GFN1-xTB (tight binding) predicts that 4H-Ge (relaxed from P63/mmc) has a G_VRH of 30.20 GPa, a polycrystalline Young's modulus (Hill) of 79.16 GPa, a C11 of 112.0 GPa, a C12 of 55.04 GPa, a C13 of 42.81 GPa and a C33 of 121.8 GPa. When Ge (Fd-3m) is measured, the Young's modulus is 130 GPa. When Ge (diamond cubic, Fd-3m) is measured, the shear modulus is 52 GPa (300 K, square root of c44(c11-c12)/2 from single-crystal constants).

PET-OMat-S (machine-learned potential) gives Ac4CuGe2Hg (space group R-3m, rhombohedral) a G_VRH of 16.29 GPa, a polycrystalline Young's modulus (Hill) of 43.97 GPa, a C11 of 70.66 GPa, a C12 of 40.30 GPa, a C13 of 36.38 GPa and a C33 of 70.66 GPa.

SevenNet-l3i5 (machine-learned potential) predicts that Cu2InO4Sc (space group C2/m, monoclinic) has a G_VRH of 36.50 GPa, a polycrystalline Young's modulus (Hill) of 99.75 GPa, a ν_VRH of 0.366, a longitudinal wave velocity of the polycrystalline aggregate of 5.691 km s⁻¹, a transverse elastic wave velocity in the polycrystal of 2.613 km s⁻¹ and an elastic-constant Debye temperature T_D of 367.0 K.

SevenNet-0 (machine-learned potential) gives CrFeZnGa (space group P4mm) a G_VRH of 44.05 GPa, a polycrystalline Young's modulus (Hill) of 118.5 GPa, a C11 of 162.4 GPa, a C12 of 125.6 GPa, a C13 of 106.4 GPa and a C33 of 150.1 GPa.

PET-OMAD-S (machine-learned potential) gives Al3AsGa3Sb5 (space group P3m1, trigonal) a G_VRH of 27.83 GPa, a polycrystalline Young's modulus (Hill) of 70.66 GPa, a C11 of 92.83 GPa, a C12 of 32.00 GPa, a C13 of 27.57 GPa and a C33 of 100.4 GPa.

rigid-ion Morse (force field) gives ScAlO3 (space group Pm-3m) a G_VRH of 109.8 GPa, a polycrystalline Young's modulus (Hill) of 275.4 GPa, an energy per atom referenced to the I4/mcm structure of 258.2 meV per atom, a ν_VRH of 0.253, a longitudinal wave velocity of the polycrystalline aggregate of 9.116 km s⁻¹ and a transverse elastic wave velocity in the polycrystal of 5.240 km s⁻¹. When ScAlO3 (Pnma) is measured, the longitudinal speed of sound is 9.25 km/s (polycrystal, bulk density 4.15 g/cm3) and the transverse speed of sound is 4.86 km/s (polycrystal, bulk density 4.15 g/cm3). When ScAlO3 (perovskite, Pnma) is measured, the shear modulus is 140 GPa (isotropic aggregate value).

PET-OMAD-S+D3(BJ) (machine-learned potential) predicts that B3Al4NAs6 (space group R3m) has a G_VRH of 42.30 GPa, a polycrystalline Young's modulus (Hill) of 110.6 GPa, a C11 of 146.3 GPa, a C12 of 54.51 GPa, a C13 of 59.86 GPa and a C33 of 241.1 GPa.

SevenNet-l3i5 (machine-learned potential) predicts that N5Nb3Ta2 (space group C2/m, monoclinic) has a G_VRH of 79.17 GPa, a polycrystalline Young's modulus (Hill) of 216.8 GPa, a ν_VRH of 0.369, a longitudinal wave velocity of the polycrystalline aggregate of 5.973 km s⁻¹, a transverse elastic wave velocity in the polycrystal of 2.719 km s⁻¹ and an elastic-constant Debye temperature T_D of 410.1 K.

EAM (force field) predicts that fcc Ni has a G_VRH of 79.87 GPa, a polycrystalline Young's modulus (Hill) of 208.9 GPa, a C11 of 233.3 GPa, a C12 of 154.7 GPa, a C44 of 127.9 GPa and a ν_VRH of 0.308. As measured, it has a shear modulus of 80 GPa, a Young's modulus of 207 GPa (fcc, average), a C11 of 250.8 GPa (single crystal, 298 K), a C12 of 150 GPa (rounded values), a C44 of 124.2 GPa (single crystal, 300 K) and a Poisson's ratio of 0.31 (293 K).

PET-OMat-S (machine-learned potential) gives CrMoN2 (space group P3m1, trigonal) a G_VRH of 196.6 GPa, a polycrystalline Young's modulus (Hill) of 485.6 GPa, a C11 of 522.2 GPa, a C12 of 164.2 GPa, a C13 of 166.8 GPa and a C33 of 737.6 GPa.

r2SCAN meta-GGA gives CdO3Zn2 (space group P63mc, hexagonal) a G_VRH of 28.90 GPa, a polycrystalline Young's modulus (Hill) of 80.66 GPa, a C11 of 165.3 GPa, a C12 of 103.2 GPa and a C13 of 103.7 GPa.

PET-OMat-S (machine-learned potential) predicts that Al3As2P (space group Imm2, orthorhombic) has a G_VRH of 41.38 GPa, a polycrystalline Young's modulus (Hill) of 104.1 GPa, a ν_VRH of 0.258, a Vickers hardness (empirical model) of 6.248 GPa, a longitudinal wave velocity of the polycrystalline aggregate of 6.292 km s⁻¹ and a transverse elastic wave velocity in the polycrystal of 3.593 km s⁻¹.

PBE+D3(BJ) gives Mg2PBr (space group R3m) a G_VRH of 11.39 GPa, a polycrystalline Young's modulus (Hill) of 30.55 GPa, a C11 of 69.77 GPa, a C12 of 40.50 GPa and a C13 of 14.73 GPa.

PET-OMat-S (machine-learned potential) gives Si4Ta2TiZr (space group Pmmm, orthorhombic) a G_VRH of 48.82 GPa, a polycrystalline Young's modulus (Hill) of 132.3 GPa, a ν_VRH of 0.354, a longitudinal wave velocity of the polycrystalline aggregate of 5.243 km s⁻¹, a transverse elastic wave velocity in the polycrystal of 2.489 km s⁻¹ and an elastic-constant Debye temperature T_D of 329.8 K.

DFT (PBE) gives tetragonal InTe (remark: doubtful) a G_VRH of 11.89 GPa, a polycrystalline Young's modulus (Hill) of 29.66 GPa, a C11 of 29.78 GPa, a C12 of 12.51 GPa, a C13 of 11.41 GPa and a C33 of 49.88 GPa.

r2SCAN meta-GGA gives NbP2Ta (space group Imm2, orthorhombic) (remark: doubtful) a G_VRH of 112.0 GPa, a polycrystalline Young's modulus (Hill) of 284.0 GPa, a ν_VRH of 0.268, a longitudinal wave velocity of the polycrystalline aggregate of 6.338 km s⁻¹, a transverse elastic wave velocity in the polycrystal of 3.569 km s⁻¹ and an elastic-constant Debye temperature T_D of 470.6 K.

PET-OMat-S (machine-learned potential) gives Ge2Ni2PdRuSi2 (space group Pm, monoclinic) a G_VRH of 65.19 GPa and a polycrystalline Young's modulus (Hill) of 171.2 GPa.

r2SCAN meta-GGA gives BaO3Ti (space group Pm-3m, cubic) (fixed SrTiO3 cell) a G_VRH of 147.2 GPa, a polycrystalline Young's modulus (Hill) of 367.8 GPa, a C11 of 428.4 GPa, a C12 of 152.9 GPa and a C44 of 153.8 GPa. Experiment gives unstrained BaO3Ti (cubic, Pm-3m) a Young's modulus of 120 GPa (ceramic, above Tc), a C11 of 214 GPa, a C12 of 140 GPa and a C44 of 119 GPa. Experiment gives unstrained BaO3Ti (tetragonal, P4mm) a shear modulus of 67 GPa (293 K, polycrystal average from single-crystal data).

SevenNet-l3i5 (machine-learned potential) gives B3NP2 (space group Cmc21, orthorhombic) (remark: doubtful: it relaxed to a cell whose proportions differ from the given one's by over 8%) a G_VRH of 106.0 GPa, a polycrystalline Young's modulus (Hill) of 265.1 GPa, a ν_VRH of 0.251, a Vickers hardness (empirical model) of 16.00 GPa, a longitudinal wave velocity of the polycrystalline aggregate of 10.09 km s⁻¹ and a transverse elastic wave velocity in the polycrystal of 5.822 km s⁻¹.

PET-OMat-S (machine-learned potential) predicts that Al3Co3TiW (space group P-4m2, tetragonal) has a G_VRH of 47.64 GPa, a polycrystalline Young's modulus (Hill) of 129.6 GPa, a C11 of 175.3 GPa, a C12 of 148.9 GPa, a C13 of 137.3 GPa and a C33 of 193.2 GPa.

DFT (PBEsol) gives Cu2GaAlO4 (space group P-3m1) a G_VRH of 70.65 GPa, a polycrystalline Young's modulus (Hill) of 186.7 GPa, a C11 of 268.0 GPa, a C12 of 82.60 GPa and a C13 of 102.4 GPa.

DFT (PBEsol) predicts that BaO6SbTa (space group F-43m, cubic) has a G_VRH of 119.0 GPa, a polycrystalline Young's modulus (Hill) of 296.4 GPa, a C11 of 416.6 GPa, a C12 of 82.76 GPa and a C44 of 94.59 GPa.

PET-OMAD-S (machine-learned potential) gives Ga3Zn5 (space group R-3m, rhombohedral) a G_VRH of 18.98 GPa, a polycrystalline Young's modulus (Hill) of 52.30 GPa, a ν_VRH of 0.378, a longitudinal wave velocity of the polycrystalline aggregate of 3.681 km s⁻¹, a transverse elastic wave velocity in the polycrystal of 1.630 km s⁻¹ and an elastic-constant Debye temperature T_D of 219.3 K.

PET-OMAD-S (machine-learned potential) predicts that In4Al2P3Sb2As (space group Cm) has a G_VRH of 25.88 GPa, a polycrystalline Young's modulus (Hill) of 67.63 GPa, a ν_VRH of 0.307, a Vickers hardness (empirical model) of 3.907 GPa, a longitudinal wave velocity of the polycrystalline aggregate of 4.398 km s⁻¹ and a transverse elastic wave velocity in the polycrystal of 2.321 km s⁻¹.

SevenNet-0 (machine-learned potential) predicts that Ge3Sn5 (space group P-43m, cubic) has a G_VRH of 11.57 GPa, a polycrystalline Young's modulus (Hill) of 31.70 GPa, a C11 of 55.08 GPa, a C12 of 33.61 GPa, a C44 of 12.16 GPa and a ν_VRH of 0.370.

PET-OMAD-S (machine-learned potential) predicts that Cd5Pb3Te8 (space group Cm, monoclinic) has a G_VRH of 5.72 GPa, a polycrystalline Young's modulus (Hill) of 15.83 GPa, a ν_VRH of 0.385, a longitudinal wave velocity of the polycrystalline aggregate of 2.155 km s⁻¹, a transverse elastic wave velocity in the polycrystal of 0.932 km s⁻¹ and an elastic-constant Debye temperature T_D of 96.04 K.

SevenNet-l3i5 (machine-learned potential) predicts that Cu2GeSe3 (space group Cm, monoclinic) has a G_VRH of 15.18 GPa, a polycrystalline Young's modulus (Hill) of 41.78 GPa, an ω_max(Γ) of the simulation cell of 243.1 cm-1 and an energy difference ΔE with respect to the Imm2 ordered configuration of 44.84 meV per atom.

DFT (PBEsol) predicts that Ga2InSb3 (space group Imm2, orthorhombic) (1 GPa) (remark: doubtful) has a G_VRH of 25.47 GPa, a polycrystalline Young's modulus (Hill) of 65.78 GPa, a ν_VRH of 0.291, a longitudinal wave velocity of the polycrystalline aggregate of 3.881 km s⁻¹, a transverse elastic wave velocity in the polycrystal of 2.107 km s⁻¹ and an elastic-constant Debye temperature T_D of 225.5 K.

DFT (PBEsol) predicts that HgSeTe2Zn2 (space group P3m1, trigonal) has a G_VRH of 20.01 GPa, a polycrystalline Young's modulus (Hill) of 53.02 GPa, a C11 of 81.61 GPa, a C12 of 36.73 GPa, a C13 of 32.16 GPa and a C33 of 89.41 GPa.

SevenNet-l3i5 (machine-learned potential) predicts that C5Mo2Ta2Ti (space group I4/mmm, tetragonal) has a G_VRH of 123.3 GPa, a polycrystalline Young's modulus (Hill) of 324.5 GPa, a C11 of 462.2 GPa, a C12 of 284.7 GPa, a C13 of 158.1 GPa and a C33 of 525.1 GPa.

PET-OMat-S (machine-learned potential) predicts that Cu2MgO4Ti (space group P-6m2, hexagonal) has a G_VRH of 21.09 GPa, a polycrystalline Young's modulus (Hill) of 60.13 GPa, a C11 of 156.7 GPa, a C12 of 142.1 GPa, a C13 of 102.3 GPa and a C33 of 208.8 GPa.

EAM (force field) predicts that Mo2Ni (space group Fm-3m, cubic) (remark: doubtful: the cell is unstable against strain in DFT) has a G_VRH of 36.30 GPa, a polycrystalline Young's modulus (Hill) of 100.6 GPa, a C11 of 204.9 GPa, a C12 of 118.6 GPa and a C44 of 32.31 GPa.